First-principles data

indium monoantimonide, -0.8% uniaxial strain along [111] / PBEsol / volume 34.6 Å^3/atom [experimental value: unstrained InSb (F-43m): volume = 33.85 Å³/atom (diffraction)]
Pd2GeSi (P2_1/m), -1.2% biaxial strain in the (001) plane / PBEsol / volume 15.0 Å^3/atom